First-principles data

We ran r²SCAN on HfGeF₆ in Fm3̄m and found that its theoretical direct gap Eg^dir is 5.26 eV and its theoretical band gap with SOC is 5.21 eV.
We ran r²SCAN on Bi2Mg4O9 in P-3c1 and found that its theoretical direct gap Eg^dir is 1.90 eV and its theoretical band gap with SOC is 1.89 eV.
When Ca₃PN in Pnma is calculated with r²SCAN, the theoretical direct gap Eg^dir is 1.56 eV.
When cesium cadmium phosphate (CsCdPO₄) in P2₁ is calculated with r²SCAN, the theoretical direct gap Eg^dir is 3.62 eV.
We ran r2SCAN+rVV10 on BiGaSe₃ in Ama2 and found that its theoretical direct gap Eg^dir is 1.61 eV and its theoretical band gap with SOC is 1.21 eV.
We ran r2SCAN+rVV10 on Cd₃BeSe₄ in P4̄3m and found that its theoretical direct gap Eg^dir is 1.63 eV.
We ran r²SCAN on Zn₄MnS₅ in P3m1 and found that its theoretical direct gap Eg^dir is 2.21 eV.
When Li2CdSiS4 in Pmn21 is calculated with r²SCAN, the theoretical direct gap Eg^dir is 3.23 eV. In experiments on it, the band gap is 3.76 eV.
When Zn₅Te₄S in Imm2 is calculated with r2SCAN+rVV10, the theoretical direct gap Eg^dir is 1.49 eV and the theoretical band gap with SOC is 1.31 eV.
When Fr₃V₂Br₉ in P6₃/mmc is calculated with r2SCAN+U+rVV10, the theoretical direct gap Eg^dir is 1.22 eV and the theoretical band gap with SOC is 1.05 eV.
We ran r²SCAN on Rb2KHgF6 in P-1 and found that its theoretical direct gap Eg^dir is 0.46 eV and its theoretical band gap with SOC is 0.44 eV.
We ran r²SCAN on LaInO3 in P63cm and found that its theoretical direct gap Eg^dir is 2.88 eV.
When rhombohedral cesium germanium bromide in R3m is calculated with r2SCAN+rVV10, the theoretical direct gap Eg^dir is 1.20 eV.
When KNiH₉C₂O₁₀ in P1̄ is calculated with r2SCAN+U, the theoretical direct gap Eg^dir is 5.03 eV.
We ran r2SCAN+rVV10 on příbramite (copper antimony diselenide) in Pnma and found that its theoretical direct gap Eg^dir is 0.80 eV and its theoretical band gap with SOC is 0.67 eV. Experimentally, it has a band gap of 1.09 eV.
When lithium hexafluorostannate (Li₂SnF₆) in P4₂/mnm is calculated with r²SCAN, the theoretical direct gap Eg^dir is 6.22 eV and the theoretical band gap with SOC is 6.22 eV.
When honeycomb layered Na₃Co₂SbO₆ is calculated with r2SCAN+U, the theoretical direct gap Eg^dir is 2.48 eV and the theoretical band gap with SOC is 2.25 eV.
We ran r2SCAN+rVV10 on KSmTe₂ in R3̄m (remark: 4f levels left out) and found that its theoretical direct gap Eg^dir is 2.33 eV, its theoretical band gap with SOC is 1.20 eV and its theoretical SOC-corrected minimum direct gap is 2.11 eV.
When LuNbO4 in P2/c is calculated with r²SCAN, the theoretical direct gap Eg^dir is 4.08 eV.
When Zn4B6O12Te in I-43m is calculated with r²SCAN, the theoretical direct gap Eg^dir is 5.12 eV and the theoretical band gap with SOC is 5.00 eV.
When KLiSO4 in P31c is calculated with r²SCAN, the theoretical direct gap Eg^dir is 6.11 eV.
When cobalt antimonate (CoSb₂O₆) in P3̄1m is calculated with r2SCAN+U, the theoretical direct gap Eg^dir is 2.51 eV and the theoretical band gap with SOC is 2.38 eV. Experiment gives CoSb2O6 (P42/mnm) an optical gap of 1.82 eV (powder, UV-visible spectroscopy).
We ran r2SCAN+U on CoSn(BO₃)₂ in R3̄ and found that its theoretical direct gap Eg^dir is 3.79 eV and its theoretical band gap with SOC is 3.62 eV.
We ran r²SCAN on LaGd₃O₄Cl₄ in Amm2 and found that its theoretical direct gap Eg^dir is 4.44 eV.
When BaAg₂GeSe₃S in P1 is calculated with r2SCAN+rVV10, the theoretical direct gap Eg^dir is 0.57 eV.
When Rh2S3 in Pbcn is calculated with r²SCAN, the theoretical direct gap Eg^dir is 0.46 eV. Experimentally, Rh2S3 (Pbcn) has a band gap of 0.8 eV (orthorhombic, thermal gap).
When Lu₂CdS₄ thiospinel is calculated with r²SCAN, the theoretical direct gap Eg^dir is 1.56 eV. Measurements on it find a band gap of 2.5 eV (powder, 300 K, optical).
We ran r²SCAN on Tl₂Pt₂O₇ pyrochlore and found that its theoretical direct gap Eg^dir is 1.06 eV and its theoretical band gap with SOC is 0.85 eV.
When iron tetraphosphide (FeP₄) in C222₁ is calculated with r²SCAN, the theoretical direct gap Eg^dir is 1.35 eV. In experiments on FeP4 (monoclinic, P21/c), the band gap is 0.32 eV (300 K, thermal gap, twice the resistivity activation energy, resistivity vs temperature).
We ran r²SCAN on SbO(AsO₄) in P2₁2₁2₁ and found that its theoretical direct gap Eg^dir is 2.85 eV and its theoretical band gap with SOC is 2.82 eV.
When SrCaMnTiO₆ in P2₁ is calculated with r2SCAN+U, the theoretical direct gap Eg^dir is 1.87 eV.
We ran r²SCAN on InRuO₄ in P2₁/c and found that its theoretical direct gap Eg^dir is 0.70 eV.